First-principles data

We ran PBEsol on CePd2Al3In5 (Cm) (biaxial ε∥ = -1.5%, (100) plane) and found that its a is 12.27 Å, its length of lattice vector b is 4.607 Å, its unit-cell parameter c is 9.254 Å, its mass per unit volume is 7.485 g/cc, its mean nearest-neighbor separation is 2.672 Å and its minimum first-shell coordination distance d$_{min}$ of Al is 2.489 Å. We ran r2SCAN on orthorhombic Hf$_2$TaVGe$_2$ (Immm) and found that its a is 3.654 Å, its length of lattice vector b is 3.884 Å, its unit-cell parameter c is 14.58 Å, its mass per unit volume is 11.78 g/cc and its mean nearest-neighbor separation is 2.686 Å. We ran r2SCAN on orthorhombic SrCa$_4$Bi$_2$O$_2$ (Pmm2) and found that its a is 4.797 Å, its length of lattice vector b is 4.925 Å, its unit-cell parameter c is 9.613 Å, its mass per unit volume is 5.103 g/cc and its mean nearest-neighbor separation is 2.586 Å. We ran HSE06 on rhombohedral magnesium cyanamide (MgCN$_2$) (R-3m) (-1% axial strain in the [0001] direction) and found that its a is 3.286 Å, its unit-cell parameter c is 13.95 Å, its mass per unit volume is 2.457 g/cc, its mean nearest-neighbor separation is 1.462 Å, its minimum first-shell coordination distance d$_{min}$ of N is 1.218 Å and its longest N bond length in the first coordination shell is 1.218 Å. Measurements on unstrained MgCN2 (R-3m) find a = 3.273, c = 14.128 Å (powder X-ray diffraction).